Computed values

- NiAs-type molybdenum mononitride [#194], uniaxial [0001] strain of +1.5%: LDA calculated E$_{gap}$ 0.00 eV [lab value: unstrained MoN (P63mc): band gap 0 eV (a metal, no gap)]
- ordered CuIn$_{0.75}$Ga$_{0.25}$O$_{2}$ [#12]: HSE06 calculated E$_{gap}$ 1.76 eV
- D022 Pd$_{3}$Nb [#139], (100)-plane biaxial strain: +1.6%, cell clamped out of plane: PBE calculated E$_{gap}$ 0.00 eV
- ordered CaHf$_{0.5}$Zr$_{0.5}$O$_{3}$ [#123]: PW91 calculated E$_{gap}$ 3.50 eV
- NaCdO$_{2}$ [#123]: LDA calculated E$_{gap}$ 0.00 eV
- Nb$_{3}$TiCN$_{3}$ [#123]: LAK calculated E$_{gap}$ 0.00 eV
- ordered Ge$_{0.5}$Si$_{0.5}$O$_{2}$ [#65], -1% biaxial strain parallel to (001): HSE06@PBE calculated E$_{gap}$ 5.20 eV
- ordered Hf$_{0.5}$Ti$_{0.5}$I$_{4}$ [#3]: GW (G₀W₀@PBE) calculated E$_{gap}$ 2.54 eV